Simulation summary

HSE predicts that monoclinic BiSSbTe$_2$ (space group Cm) has a calculated bandgap energy of 0.90 eV.
In experiments on CdTe (P63mc), the band gap is 1.47 eV (film, UV-Vis absorption). r²SCAN gives wurtzite CdTe(11$\bar{2}$0) (space group P6$_3$mc) (slab thickness = 11.5 Å) a calculated bandgap energy of 1.93 eV.
HSE predicts that cubic ordered Cd$_{0.25}$Hg$_{0.75}$S (space group P$\bar{4}$3m) has a calculated bandgap energy of 0.57 eV.
Measurements on bulk PSc (Fm-3m) find a band gap of 1.1 eV. r²SCAN predicts that hexagonal PSc(11$\bar{2}$0) (space group P6$_3$/mmc) (slab thickness = 7.4 Å) (remark: doubtful: so small a gap may close between the k-points) has a calculated bandgap energy of 0.05 eV.
LDA predicts that a (100)-oriented film of InSb (approximately 12 Å thick, with P on the outermost Sb sites) has a calculated bandgap energy of 0.00 eV.
GGA-PBE predicts that InGa3P4 (space group Cm) has a calculated bandgap energy of 0.91 eV.
HSE06@PBE predicts that trigonal ordered Mg$_{0.5}$Zn$_{0.5}$Te(11$\bar{2}$0) (space group P3m1) (slab thickness = 11.0 Å) has a calculated bandgap energy of 2.91 eV.
HSE06@PBE predicts that rhombohedral Li$_2$NbO$_6$Ta (space group R3) has a calculated bandgap energy of 5.98 eV.
HSE predicts that trigonal C$_2$Nb$_3$V (space group P3m1) has a calculated bandgap energy of 0.00 eV.
GGA-PBEsol gives a (110)-oriented film of AgSc (approximately 7 Å thick, with Mg on the outermost Sc sites) a calculated bandgap energy of 0.00 eV.
HSE predicts that hexagonal BrSbSn$_2$(11$\bar{2}$0) (space group P$\bar{6}$m2) (slab thickness = 8.5 Å) has a calculated bandgap energy of 0.00 eV.
MS2 predicts that tetragonal Na$_3$PSe$_4$(100) (space group P$\bar{4}$2$_1$c) (slab thickness = 11.1 Å) has a calculated bandgap energy of 2.02 eV.